Calculated properties

Task: estimate the PBEsol result for orthorhombic LiC (Immm).
Answer: computed minimum direct energy gap 3.447 eV

Task: estimate the PET-OMat-S (machine-learned potential) result for NaCl-type indium monotelluride.
Answer: cell volume per atom 31.1 Å^3/atom
Experiment gives it a volume of 29.22 Å³/atom (diffraction).

Task: estimate the LDA result for tetragonal Ge2Sn (I41/amd).
Answer: cell volume per atom 25.9 Å^3/atom

Task: estimate the PBE result for fluorite-type SrCl2 (Fm-3m).
Answer: cell volume per atom 29.1 Å^3/atom
Measurements on SrCl2 (Fm-3m) find a volume of 28.30 Å³/atom (diffraction).

Q: What does r2SCAN give for tetragonal zirconium dihydride?
A: The density of states within about 0.2 eV of the Fermi energy is 0.176 states/eV per atom and the mean Fermi speed is 4.869 10⁵ m/s.

Task: estimate the PET-OMat-S+D3(BJ) (machine-learned potential) result for trigonal Mg2SrSb2 (P-3m1) (biaxially strained by +1% in the (0001) plane).
Answer: cell volume per atom 29.8 Å^3/atom
Experiment gives unstrained Mg2SrSb2 (P-3m1) a volume of 29.96 Å³/atom (diffraction).

Task: estimate the PBEsol result for tetragonal AlInP2 (P-4m2) (+0.8% [110] uniaxial strain).
Answer: polycrystalline longitudinal sound velocity 5.833 km s⁻¹, transverse elastic wave velocity in the polycrystal 3.201 km s⁻¹ and θD from the mean sound velocity 374.7 K

Q: What does PBE give for antifluorite Na2Se (Fm-3m) (-1% biaxial strain in the (110) plane)?
A: The computed band gap is 2.13 eV.